Computed values

Formula, Symmetry, System, experiment, Functional, Remark, Result
CdZnSe2, Cm, -1.6% biaxial strain in the (001) plane, "unstrained CdZnSe2 (alloy, F-43m): band gap = 2.1 eV (experimental value quoted from Adachi's 2009 compilation)", HSE06@PBE, -, calculated smallest direct gap 1.784 eV
FePt (iron platinum), Pm-3m, -, "FePt (P4/mmm): ordered moment = 2.8 μB (for Fe, by neutron diffraction, on a bulk sample)", LDA, not the ground state, density of states within about 0.2 eV of the Fermi level 1.484 states/eV per atom; mean Fermi velocity 2.982 10⁵ m/s; spin polarisation near the Fermi level -79.70 %; largest spin moment on one atom 2.788 μB
B2 nickel monoaluminide, Pm-3m, -3% biaxial strain in the (110) plane, -, GGA-PBEsol, -, "density of states within about 0.2 eV of the Fermi level 0.397 states/eV per atom; mean Fermi velocity 7.209 10⁵ m/s; energy relative to the unstrained cell 27.30 meV/atom; mean in-plane stress, positive in tension -13.00 GPa"
ordered ZnSe0.75Te0.25, P3m1, -, -, HSE06@PBE, -, calculated band gap 1.35 eV
B2NP, P-6m2, at 3 GPa, -, rev-vdW-DF2, -, volume 12.1 Å³ per atom
NbYCS, R3m, at 6 GPa, -, r2SCAN+rVV10, -, density of states within about 0.2 eV of the Fermi level 0.244 states/eV per atom; mean Fermi velocity 3.438 10⁵ m/s
NbAg, Pmma, -, -, GGA-PBE, -, volume 17.8 Å³ per atom
LiAsCr4O8, Imm2, -, -, r²SCAN, -, largest spin moment on one atom 2.792 μB
LaSr, R-3m, -, -, AM05, -, bulk modulus 22 GPa
Fe3Si (triiron silicide), Fm-3m, -, "ordered moment = 1.35 μB (DO3 ordered, for Fe, polarized neutron diffraction)", GGA-PBE, -, density of states within about 0.2 eV of the Fermi level 0.754 states/eV per atom; mean Fermi velocity 2.595 10⁵ m/s; spin polarisation near the Fermi level -12.31 %; largest spin moment on one atom 2.511 μB
Mo4S6SeTe, Pm, +2.25% shear strain between [010] and [001], -, HSE06@PBE, -, calculated band gap 1.00 eV
Ni2Fe3Mn3, P4mm, -, -, MEAM (force field), -, volume 11.9 Å³ per atom